## wurtzite zinc sulphide, wurtzite-type initial configuration
HSE06 results
mean atomic volume: 19.9 Å3/atom
measured: volume = 19.81 Å³/atom (diffraction)